Calculations on BiCuTeO6 (Pc) with r²SCAN (remark: has imaginary modes; without LO-TO splitting) yield a highest-frequency Γ mode without LO–TO splitting of 679 1/cm.

Calculations on Sc3AsTe3 (P21/m) with r²SCAN+rVV10 (remark: without LO-TO splitting) yield a highest-frequency Γ mode without LO–TO splitting of 274 1/cm.

With r²SCAN+U, we obtain for Ca3Cr2O7 (Cmc21) (remark: without LO-TO splitting) a highest-frequency Γ mode without LO–TO splitting of 800 1/cm.

Calculations on Y3InO6 (R-3) with r²SCAN (remark: without LO-TO splitting) yield a highest-frequency Γ mode without LO–TO splitting of 614 1/cm.

With r²SCAN, we obtain for BaCrSeO6 (C2) (remark: without LO-TO splitting) a highest-frequency Γ mode without LO–TO splitting of 717 1/cm.

Calculations on Y2CuInS4 (Cmcm) with r²SCAN (remark: without LO-TO splitting) yield a highest-frequency Γ mode without LO–TO splitting of 337 1/cm.

With r²SCAN, we obtain for RbInMo2O8 (P-3m1) (remark: has imaginary modes; without LO-TO splitting) a highest-frequency Γ mode without LO–TO splitting of 984 1/cm.

Calculations on Sr2BN2I (P21/m) with r²SCAN (remark: without LO-TO splitting) yield a highest-frequency Γ mode without LO–TO splitting of 1751 1/cm.

Calculations on InNbO3 (R-3) with r²SCAN (remark: without LO-TO splitting) yield a highest-frequency Γ mode without LO–TO splitting of 757 1/cm.

Calculations on TlBS2 (R-3m) with r²SCAN (remark: without LO-TO splitting) yield a highest-frequency Γ mode without LO–TO splitting of 738 1/cm.

Calculations on beta-ZnC2O4 with r²SCAN (remark: without LO-TO splitting) yield a highest-frequency Γ mode without LO–TO splitting of 1635 1/cm.

Calculations on Nd2Cu2Cd (Cmmm) with r²SCAN (remark: without LO-TO splitting) yield a highest-frequency Γ mode without LO–TO splitting of 187 1/cm.

With r²SCAN, we obtain for Sr2LaGaO5 (Fmmm) (remark: without LO-TO splitting) a highest-frequency Γ mode without LO–TO splitting of 718 1/cm.

Calculations on BaSrZnF6 (P-31c) with r²SCAN (remark: has imaginary modes; without LO-TO splitting) yield a highest-frequency Γ mode without LO–TO splitting of 420 1/cm.

Calculations on C2H5CdN3O5S (P-1) with r²SCAN+rVV10 (remark: without LO-TO splitting) yield a highest-frequency Γ mode without LO–TO splitting of 3490 1/cm.

Calculations on cubic Na2MoO4 with r²SCAN (remark: without LO-TO splitting) yield a highest-frequency Γ mode without LO–TO splitting of 910 1/cm. Experiment gives it a highest zone-centre phonon of 888 cm⁻¹ (cubic spinel, powder, 300 K, Raman spectroscopy).

With r²SCAN, we obtain for LaNi2Al5 (Immm) (remark: without LO-TO splitting) a highest-frequency Γ mode without LO–TO splitting of 443 1/cm.

With r²SCAN, we obtain for pyrite-type NiP2 (remark: without LO-TO splitting) a highest-frequency Γ mode without LO–TO splitting of 497 1/cm.

Calculations on SrLaAlO4 (I4mm) with r²SCAN (remark: without LO-TO splitting) yield a highest-frequency Γ mode without LO–TO splitting of 659 1/cm.

Calculations on LaAuOSe (Cmme) with r²SCAN (remark: without LO-TO splitting) yield a highest-frequency Γ mode without LO–TO splitting of 425 1/cm.

With r²SCAN+rVV10, we obtain for CaSO4·2H2O gypsum (remark: has imaginary modes; without LO-TO splitting) a highest-frequency Γ mode without LO–TO splitting of 3679 1/cm.

Calculations on CsBiF6 (R-3) with r²SCAN (remark: without LO-TO splitting) yield a highest-frequency Γ mode without LO–TO splitting of 551 1/cm.

With r²SCAN+U, we obtain for FeAlF5 (Immm) (remark: has imaginary modes; without LO-TO splitting) a highest-frequency Γ mode without LO–TO splitting of 709 1/cm.

Calculations on Ca2CoWO6 (R3) with r²SCAN+U (remark: without LO-TO splitting) yield a highest-frequency Γ mode without LO–TO splitting of 834 1/cm. In the lab, Ca2CoWO6 (P21/c) shows a highest zone-centre phonon of 825 cm⁻¹ (powder, Raman).

Calculations on BaV(BO3)2 (R-3) with r²SCAN+U (remark: without LO-TO splitting) yield a highest-frequency Γ mode without LO–TO splitting of 1220 1/cm.

With r²SCAN, we obtain for MnGaSn (I4/mmm) (remark: without LO-TO splitting) a highest-frequency Γ mode without LO–TO splitting of 214 1/cm.

With r²SCAN, we obtain for Sm3WO6(BO3) (P63) (remark: without LO-TO splitting) a highest-frequency Γ mode without LO–TO splitting of 1326 1/cm.

With r²SCAN, we obtain for RbCaF3 (Pm-3m) (remark: without LO-TO splitting) a highest-frequency Γ mode without LO–TO splitting of 417 1/cm.

With r²SCAN+U, we obtain for DyCrTeO6 (P-31c) (remark: without LO-TO splitting) a highest-frequency Γ mode without LO–TO splitting of 746 1/cm.

Calculations on beta-BaCu2S2 with r²SCAN (remark: without LO-TO splitting) yield a highest-frequency Γ mode without LO–TO splitting of 296 1/cm.

Calculations on Ba6Ir5O16 (Cmce) with r²SCAN (remark: has imaginary modes; without LO-TO splitting) yield a highest-frequency Γ mode without LO–TO splitting of 712 1/cm.

Calculations on PdSn4S3 (Pm) with r²SCAN+rVV10 (remark: has imaginary modes; without LO-TO splitting) yield a highest-frequency Γ mode without LO–TO splitting of 263 1/cm.